DFT results

| compound | space group | case | functional | remark | result | experiment |
|---|---|---|---|---|---|---|
| (101) Cs2 Ga3 surface | #139 | 11.6 Å film | PET-MAD-S 1.6 (machine-learned potential) | - | surface energy 0.19 J/m2 | - |
| (110) ordered YTe0.5Se0.5 surface | #99 | 8.7 Å film | PET-OMAD-S (machine-learned potential) | doubtful | surface energy 0.37 J/m2 | - |
| Ge1 Hg2 Se4 | #82 | - | PBEsol0 | - | calculated widest gap near the Fermi level 1.946 eV; calculated gap between filled and empty levels 1.946 eV | band gap = 1.17 eV (powder, UV-vis diffuse reflectance) |
| inverse spinel nickel gallate | #74 | N_{O} defect (next to 3 Ga and 1 Ni), 1 in 16 | GGA-PBEsol | not the ground state | net spin moment of the cell 7 μB; largest spin moment on one atom 1.555 μB | - |
| (010) Hf1 Pd1 Si1 surface | #11 | 7.8 Å film | r²SCAN | - | density of states within about 0.2 eV of the Fermi level 0.489 states/eV per atom | - |
| Cu2ZnAsS4 | I-42m | Cl substituting for S, 1 in 16 | r²SCAN | - | density of states within about 0.4 eV of the Fermi level 0.273 states/eV per atom | - |
| Ni7 W6 | #166 | - | r²SCAN | - | formation energy 0.01 eV/atom | - |
| Au2 Sb1 | #194 | - | HSE12s | - | density of states within about 0.2 eV of the Fermi level 0.275 states/eV per atom | - |
| Mn1 Ni1 Pd6 | #123 | - | GGA-PBEsol | - | density of states within about 0.4 eV of the Fermi level 1.330 states/eV per atom; spin polarisation near the Fermi level -18.19 %; largest spin moment on one atom 3.900 μB | - |
| (010) Ir1 P1 Sb1 surface | #14 | 12.3 Å film | TPSS | - | electron affinity 4.66 eV | - |
| O8 Rb1 | #12 | - | GGA-PBEsol | - | formation energy -0.40 eV/atom | - |
| Ni12 Pt2 Si7 | #174 | - | HSEsol | doubtful: it relaxed to a cell whose proportions differ from the given one's by over 8% | density of states within about 0.4 eV of the Fermi level 0.206 states/eV per atom | - |
| SrTiF6 | - | (110) film, about 9 Å thick (on the ordered crystal's own axes), with Cl for the outermost F | GGA-PBEsol | - | calculated smallest direct gap 0.438 eV | - |
| Cu4 Rb1 Se3 | #123 | - | DFT-LDA | - | density of states within about 0.4 eV of the Fermi level 0.487 states/eV per atom | - |
| (100) Ca3 Pd1 Zn8 surface | #12 | 13.1 Å film | EV93 | - | calculated band gap 0.00 eV | - |
| (010) silicon surface | #12 | 7.7 Å film, hydrogen-capped | HISS | - | ionization energy 6.06 eV | - |